First-principles data

r²SCAN+U predicts that MgCoFe4O8 [C2/m, monoclinic] has a ρ_calc of 4.89 g/cc and an energy relative to competing phases of -2 meV per atom.

r²SCAN gives K2HgS [Fm-3m] a net magnetic moment μ of 0.00 μB per atom.

PBE predicts that TiNbO4 [Cmmm, orthorhombic] has a maximum on-site magnetic moment of 0.20 Bohr magnetons, a volume magnetization μ0M of 0.08 T, a magnitude of the spin polarization at the Fermi level of 28 % and an energy advantage of parallel spin alignment over the best alternative arrangement of 2 meV per magnetic atom.

LDA predicts that Mo3Mn2GeN [Fd-3m, cubic] has a volume of 11.7 Å³/atom.

r²SCAN+U+rVV10 gives CrCl3 [C2/m, monoclinic] a volume of 22.3 Å³/atom. When CrCl3 (P3212) is measured, the volume is 22.60 Å³/atom (diffraction).

r²SCAN gives Y3FeC2 [Pmmm, orthorhombic] a net magnetic moment μ of 0.00 μB per atom.

HSE06 predicts that Be3VN3 [P-6m2] has a computed smallest valence-to-conduction band separation at the same k-point of 1.81 eV.

r²SCAN+U predicts that cubic CsFeO2 has a ρ_calc of 4.71 g/cc and an energy relative to competing phases of 22 meV per atom.